Calculated properties

chalcopyrite AgInTe2
functional: DFT-r2SCAN
elastic constant C33: 52.69 GPa
elastic constant C44: 19.89 GPa
VRH Poisson's ratio: 0.347
v_L (polycrystal): 3.222 km/s
polycrystalline shear wave velocity: 1.558 km/s
Debye characteristic temperature from elastic data: 160.8 K
experimental value: longitudinal speed of sound = 3.159 km/s (diamond-like, ceramic, ultrasonic resonance interference), transverse speed of sound = 1.504 km/s (polycrystal, 295 K, ultrasonic pulse-echo), Debye temperature = 155.9 K (extrapolated to 0 K)

ordered Cs0.25Rb0.25K0.5SrBi (I4mm)
functional: DFT-PBEsol
conduction-band effective mass: 0.16 m0

Sn4SiC3 (P-6m2)
functional: rev-vdW-DF2
remark: doubtful
density of states within about 0.2 eV of the Fermi energy: 0.379 states/eV per atom

Zn4SSe3 (P3m1)
functional: DFT-PBEsol
elastic constant C33: 130.2 GPa
elastic constant C44: 24.19 GPa
VRH Poisson's ratio: 0.312
v_L (polycrystal): 4.575 km/s
polycrystalline shear wave velocity: 2.392 km/s
Debye characteristic temperature from elastic data: 286.0 K

ordered Cd0.6Zn0.4Te0.8Se0.2 (Cm), at a pressure of 3 GPa
functional: SG4
reciprocal of the direction-averaged inverse hole effective mass: 0.167 m0

La2Pd3PtAgGa3 (Cm), biaxially strained by -1% in the (001) plane
functional: DFT-r2SCAN
remark: doubtful: it relaxed to a cell whose proportions differ from the given one's by over 8%
mean atomic volume: 19.8 Å³/atom

BaAl2ZrO6 (R32)
functional: WC
remark: doubtful: it includes the strain energy of another functional's geometry
ΔH_f: -3.06 eV/atom

LaVMnP2 (I-4m2), same cell size and shape as SrVMnP2
functional: DFT-r2SCAN
remark: doubtful
density of states within about 0.2 eV of the Fermi energy: 0.475 states/eV per atom
spin polarisation near the Fermi level: -44.77 %
largest single-site spin moment (m_max): 3.551 Bohr magnetons
orbital magnetic moment of the most magnetic element: 0.017 Bohr magnetons

Sb3Te3O (P63/m)
functional: MACE-MPA-0 (machine-learned potential)
ΔH_f: -0.35 eV/atom

TaTi5Fe4Cu2 (I4/mmm)
functional: DFT-r2SCAN
ρ_calc: 7.929 g cm⁻³
average nearest-neighbor distance: 2.580 Å
a-axis lattice constant: 4.181 Å
lattice constant c: 18.47 Å
average Ta-site bond length (14 nearest neighbors): 2.746 Å

Pd3Au3In2 (Pmmm)
functional: DFT-PBEsol
remark: doubtful: two programs disagree under PBEsol
193 nm refractive index: 1.508

Li3ClI2 (Imm2)
functional: DFT (LDA)
remark: doubtful: it includes the strain energy of another functional's geometry
ΔH_f: -1.64 eV/atom

MgV4Co5 (P4/mmm)
functional: DFT-PBEsol
ΔH_f: -0.10 eV/atom

Cu2Ga2Sn (P-3m1)
functional: PET-OMat-S (machine-learned potential)
remark: without LO-TO splitting
ω_max(Γ): 167 cm-1

Sc3Zn4Si2 (P-62m)
functional: PET-OMAD-S (machine-learned potential)
ΔH_f: -0.62 eV/atom

Cu3Ni2AgIn2 (R3m)
functional: DFT-HSE06
density of states within about 0.2 eV of the Fermi energy: 0.312 states/eV per atom

Fe2CoNi (I4/mmm)
functional: vdW-DF2
ΔH_f: -0.01 eV/atom

CaMgCoGa2 (P4/mmm)
functional: PBEsol+SOC
net magnetization: 0.04 μB/atom

RbV2S2O (P4/mmm)
functional: r2SCAN+D3(BJ)-ATM
net magnetization: 0.00 μB/atom

CH4N2Se (Pmc21), +5.4% shear strain between [100] and [001]
functional: HSE06+D3
conduction-band effective mass: 1.82 m0

Co2Pt7 (P-31m), same cell size and shape as Rh2Pt7
functional: BLYP
net magnetization: 0.69 μB/atom

high-temperature cubic Ni3Sn
functional: DFT-HSE06
density of states within about 0.2 eV of the Fermi energy: 0.427 states/eV per atom
average electron speed at the Fermi level: 7.855 10⁵ m/s

MnNF (Pmn21), at 2 GPa
functional: DFT-HSE06
calculated band gap: 1.29 eV

CoNi4Ag3 (Cmmm)
functional: DFT-r2SCAN
mean atomic volume: 13.1 Å³/atom